Calculated properties

With PBE+D3(BJ), we obtain for trigonal MgCdZnO₃ [P3m1, #156] ([11̄00] axis strained uniaxially by -1.5%) a calculated minimum direct energy gap of 0.923 eV.

With r2SCAN0, we obtain for orthorhombic Cs₂TeSe₂ [Cmc2₁, #36] (uniaxially strained by +1.6% along [010], zero transverse strain) a calculated minimum direct energy gap of 2.442 eV.

With HSE06@PBE, we obtain for Na6Cl5I [Cmmm] a calculated minimum direct energy gap of 5.698 eV.

With DFT (LDA), we obtain for trigonal Y₃Sc₂InN₆ [P3m1, #156] a calculated minimum direct energy gap of 0.951 eV.

Calculations on cubic ordered Ge₀.₅Si₀.₅O₂ [F4̄3m, #216] with PBE0@PBE yield a calculated minimum direct energy gap of 6.983 eV.

With HSE03, we obtain for monoclinic ordered Sn₀.₅Si₀.₅O₂ [P2, #3] (+2% biaxial (001) strain at constant perpendicular cell length) a calculated minimum direct energy gap of 4.289 eV.

Calculations on chalcopyrite BeSiN2 [I-42d] (+2.4% uniaxial strain along [001]) with PBE0@PBE yield a calculated minimum direct energy gap of 5.639 eV.

Calculations on ScAlGa2N4 [Pm] with GW (G0W0@PBE) yield a calculated minimum direct energy gap of 3.926 eV.

With HSE06@PBE, we obtain for trigonal ordered ZrS₁.₅Se₀.₅ [P3m1, #156] a calculated minimum direct energy gap of 2.110 eV.

Calculations on trigonal CdHgBeTe₃ [P3m1, #156] with GW (G0W0@PBE) yield a calculated minimum direct energy gap of 0.857 eV.

In the lab, unstrained ZnSnO3 (R-3) shows a band gap of 3.7 eV (powder, optical absorption). Calculations on ZnSnO3 [R32] (-1.2% biaxial strain in the (0001) plane) with HSE06@PBE yield a calculated minimum direct energy gap of 2.862 eV.

With revPBE, we obtain for Cd2Zn3Se2Te3 [Cm] a calculated minimum direct energy gap of 0.796 eV.

Calculations on cubic KCaHfNbO₆ [F4̄3m, #216] with revPBE yield a calculated minimum direct energy gap of 2.583 eV.

With DFT (LDA), we obtain for tetragonal ordered InP₀.₅As₀.₅ [P4̄m2, #115] (remark: doubtful: the gap is so narrow that the bands may be crossed or inverted) a calculated minimum direct energy gap of 0.098 eV.

With PBEsol0, we obtain for YScGaN3 [P3m1] a calculated minimum direct energy gap of 3.646 eV.

With DFT-HSE06, we obtain for monoclinic ZrTi₂GeO₈ [P2, #3] ([010] axis strained uniaxially by +3%) a calculated minimum direct energy gap of 4.167 eV.